Computed values

HfTa2C3 (I4/mmm) (-0.8% uniaxial strain along [100]) was studied in DFT-r2SCAN, where its average DOS within approximately ±0.2 eV of the Fermi level equals 0.271 states/eV per atom.
bismuth monoiodide (No. 194) was studied in DFT-HSE06, where its theoretical bandgap equals 0.00 eV. Experimentally, BiI (C2/m) has a band gap of 0.14 eV (ARPES on cleaved).
Pb6SeTe5 (No. 164) (uniaxially strained by +2% along [11-20], zero transverse strain) was studied in DFT-r2SCAN, where its E(ε) − E(0) equals 3.159 meV/atom and its σ (uniaxial, tension positive) equals 1.464 GPa.
Co4CdB4Pb (Cmmm) was studied in PET-OMat-S (machine-learned potential), where its lowest zone-centre optic mode frequency (negative when imaginary) equals -33.89 cm-1.
pyrolusite (manganese dioxide) was studied in DFT-PBEsol (remark: not the ground state), where its net spin moment equals 1.00 μ_B/atom.
InBPSb (No. 160) was studied in DFT-r2SCAN, where its theoretical bandgap equals 0.69 eV.
Within GFN1-xTB (tight binding), indium nitride (No. 216) (under biaxial strain of -3% in the (001) plane, other dimensions fixed) (remark: without LO-TO splitting) is found to have a highest optical phonon frequency at Γ of 457 cm-1. As measured, InN (F-43m) has a highest zone-centre phonon of 457 cm⁻¹ (film, Raman scattering).
Within PET-OMat-S (machine-learned potential), Ni5Pd4Fe2Mn (No. 25) (under biaxial strain of +2% in the (001) plane, other dimensions fixed) is found to have an E(ε) − E(0) of 10.54 meV/atom and an average of the two in-plane principal stresses (tension taken as positive) of 6.363 GPa.
Within DFT-PBE, rhombohedral bismuth (No. 166) (+3% [0001]/[11-20] shear strain) (remark: doubtful: the average over energy may be far from the value at the Fermi level itself, and can even change the other way) is found to have an average DOS within approximately ±0.2 eV of the Fermi level of 0.085 states/eV per atom.
SnSi4C5 (R3m) was studied in GFN1-xTB (tight binding), where its CBM effective mass equals 0.60 m_e.
Y2ScInN4 (Pmmm) (+6.75% shear strain between [100] and [010]) was studied in DFT (LDA), where its CBM effective mass equals 0.18 m_e.
Sn4PbS5 (No. 139) ((001) plane strained biaxially by -0.75%) was studied in DFT-PBEsol, where its E(ε) − E(0) equals 1.506 meV/atom and its average of the two in-plane principal stresses (tension taken as positive) equals -1.290 GPa.
GaB5P6 (No. 8) ((001) plane strained biaxially by -0.75%) was studied in DFT-PBE, where its a-axis lattice constant equals 17.21 Å, its unit-cell parameter b equals 3.265 Å, its cell length c equals 5.502 Å, its volumetric mass density equals 3.327 g/cm3, its ⟨dNN⟩ equals 1.988 Å and its shortest P nearest-neighbour distance equals 1.919 Å.
Within PET-OMAD-S (machine-learned potential), TiTa2ZrSi4 (No. 25) (remark: doubtful: it relaxed to a cell whose proportions differ from the given one's by over 8%) is found to have a polycrystalline shear modulus in the Voigt-Reuss-Hill approximation of 59.28 GPa, an aggregate Young's modulus Y (VRH) of 156.7 GPa, a Voigt-Reuss-Hill Poisson ratio ν_VRH of 0.322, a polycrystalline longitudinal sound velocity of 5.318 km/s, a polycrystalline transverse sound velocity of 2.725 km/s and an elastic-constant Debye temperature TD of 361.1 K.
Hf3Sn3N8 (No. 44) was studied in HSE06@PBE, where its theoretical bandgap equals 2.25 eV.
VHfSi4 (No. 38) was studied in DFT-PBEsol, where its V/N equals 14.4 Å³ per atom.